Simulation summary

With rSCAN, we obtain for TiAl (No. 129) a V/N of 16.3 Å³ per atom.
Measurements on unstrained SiO2 (P3221) find a volume of 12.57 Å³/atom (diffraction). With non-SCC DFTB (tight binding), we obtain for α-quartz SiO2 (P3221) (+1% biaxial strain in the (0001) plane) a V/N of 12.5 Å³ per atom.
In experiments on unstrained CdTe (F-43m), the volume is 34.01 Å³/atom (diffraction). Calculations on zinc blende CdTe (No. 216) (+2.4% uniaxial deformation along [001]) with Stillinger-Weber (force field) yield a V/N of 34.8 Å³ per atom.
With PBEsol, we obtain for RbNaO (No. 129) a V/N of 22.3 Å³ per atom.
Calculations on Cd2SeTe (P3m1) (+3% biaxial strain in the (0001) plane) with PBE yield a V/N of 33.9 Å³ per atom.
Calculations on ordered PtSi0.25Ge0.75 (No. 6) with PBEsol yield a V/N of 15.9 Å³ per atom.
With PET-OMat-S (machine-learned potential), we obtain for Pd2InAs (No. 31) a V/N of 18.3 Å³ per atom.
In the lab, Fe3Pt (Pm-3m) shows a volume of 12.97 Å³/atom (diffraction). With PBE, we obtain for L12 Fe3Pt a V/N of 13.2 Å³ per atom.
With rigid-ion Morse (force field), we obtain for ZrSnSi2O8 (Immm) (-1.5% biaxial strain in the (001) plane) a V/N of 10.1 Å³ per atom.
In experiments on FeSO4 (Pnma), the volume is 11.81 Å³/atom (293 K, diffraction). Calculations on alpha-FeSO4 (Cmcm) with PBE yield a V/N of 12.1 Å³ per atom.
With rigid-ion Morse (force field), we obtain for ordered Mg0.25Zn0.75O (No. 6) (Pm-ordered, unlike-pair fraction 38%) a V/N of 11.7 Å³ per atom.
With PBE, we obtain for Ho2Ni15Ge2 (No. 166) a V/N of 12.8 Å³ per atom.
Measurements on SnTe (Fm-3m) find a volume of 31.45 Å³/atom (diffraction). Calculations on α-SnTe with PBE yield a V/N of 32.7 Å³ per atom.
With PBEsol, we obtain for ordered Hf0.5Ti0.5VO4 (No. 21) ((010) biaxial strain, ε = -0.5%) a V/N of 11.5 Å³ per atom.
Calculations on ordered Sn0.125Si0.375Ge0.5 (No. 25) with r²SCAN yield a V/N of 23.0 Å³ per atom.
Calculations on ordered Mg0.2Cd0.8O (No. 8) (+1% uniaxial deformation along [010]) with PET-OMAD-S+D3(BJ) (machine-learned potential) yield a V/N of 14.9 Å³ per atom.
With PBE+U, we obtain for CoGeCrO4 (No. 62) a V/N of 12.0 Å³ per atom.
With PBEsol, we obtain for ordered Mg2Ge0.5Si0.5O4 (No. 82) a V/N of 11.6 Å³ per atom.
With PBEsol, we obtain for Mn2FeCo (No. 123) (+1% uniaxial deformation along [001]) a V/N of 10.9 Å³ per atom.
With PBEsol, we obtain for ordered Ba0.5Sr0.5TiO3 (No. 38) a V/N of 12.3 Å³ per atom.
Calculations on ZrNbRu2Si2 (Pm) with SCAN yield a V/N of 15.1 Å³ per atom.
Calculations on Mg3CuO4 (No. 221) ((001) biaxial strain, ε = +0.5%) with r²SCAN yield a V/N of 9.3 Å³ per atom.
With PBE, we obtain for ErVPdGa3 (No. 63) a V/N of 17.7 Å³ per atom.
Calculations on β-LiAl (No. 227) with PBE yield a V/N of 16.1 Å³ per atom.